Calculated properties

- InBrF (space group C2/m): r²SCAN+rVV10 ΔEf -1.7 eV/atom
- La4V5Si4O22 (space group P-1): r²SCAN+U ΔEf -3.2 eV/atom
- As4Se3 (tetraarsenic triselenide) (space group R-3m): r²SCAN+rVV10 ΔEf -0.1 eV/atom
- rock-salt ScP (space group Fm-3m): r²SCAN ΔEf -1.7 eV/atom [experimental value: formation enthalpy -343 kJ/mol (298 K, Knudsen effusion at 1767-2209 K)]